Computed values

rVV10 run on carbon dioxide-I (remark: doubtful: two programs disagree under rVV10) finished: volume per atom = 13.9 A^3/atom; vs observed: volume = 14.82 Å³/atom (150 K, diffraction)
MACE-MPA-0 (machine-learned potential) run on Hf2RhNi3Al2 (P3m1, No. 156) finished: bulk elastic modulus = 162 GPa
HSE run on CaNbVO6 (Cm, No. 8), +3% [010]/[100] shear strain finished: calculated energy band gap = 4.04 eV
HSE run on La3Ru2Ge3 (C2/m), +2% biaxial strain in the (010) plane finished: density of states N(E) averaged over approximately EF ± 0.2 eV = 0.304 states/eV per atom, strain energy per atom = 7.959 meV per atom, direction-averaged in-plane stress σip (positive for tension) = 2.619 GPa